Calculated properties

Task: estimate the r²SCAN result for Rh<sub>3</sub>Ru<sub>3</sub>V<sub>2</sub> [Pmmm].
Answer: volume 13 Å³ per atom

Task: estimate the r²SCAN result for HfLa<sub>3</sub>P<sub>5</sub> [P6<sub>3</sub>/mcm].
Answer: volume 22 Å³ per atom

Q: What does r2SCAN+rVV10 give for Ba2InAlSe5 [Cmc21]?
A: The volume is 28 Å³ per atom.

Task: estimate the r²SCAN result for H<sub>4</sub>PtRa<sub>2</sub> [I4/mmm].
Answer: volume 19 Å³ per atom

Task: estimate the r2SCAN+rVV10 result for CrMn<sub>2</sub>Te<sub>6</sub>Ti [R3].
Answer: volume 26 Å³ per atom

Task: estimate the r2SCAN+rVV10 result for CsDyCdSe3 [Cmcm].
Answer: volume 31 Å³ per atom
In the lab, CsDyCdSe3 (Cmcm) shows a volume of 31.00 Å³/atom (153 K, diffraction).

Task: estimate the r2SCAN+rVV10 result for Cl<sub>8</sub>H<sub>2</sub>RbTe [P-1].
Answer: volume 27 Å³ per atom

Task: estimate the r²SCAN result for tin(II) metaphosphate (SnP<sub>2</sub>O<sub>6</sub>) [Cc].
Answer: volume 17 Å³ per atom

Task: estimate the r2SCAN+U result for CeH3S3O12 [P63, no. 173].
Answer: volume 12 Å³ per atom

Task: estimate the r2SCAN+rVV10 result for KMnPuS<sub>3</sub> [Cmcm].
Answer: volume 25 Å³ per atom

Task: estimate the r²SCAN result for Ba<sub>8</sub>In<sub>2</sub>Ni [C2/m].
Answer: volume 51 Å³ per atom

Q: What does r²SCAN give for CuKNaP [P2<sub>1</sub>/m]?
A: The volume is 23 Å³ per atom.

Task: estimate the r²SCAN result for AuV<sub>5</sub> [Cmmm].
Answer: volume 14 Å³ per atom

Q: What does r²SCAN give for Ir5Zn2SiB2 [P4/mbm]?
A: The volume is 12 Å³ per atom.

Task: estimate the r²SCAN result for Cs<sub>2</sub>F<sub>5</sub>NaNbO [I4mm].
Answer: volume 18 Å³ per atom

Q: What does r²SCAN give for PuTaO6 [C2/m]?
A: The volume is 15 Å³ per atom.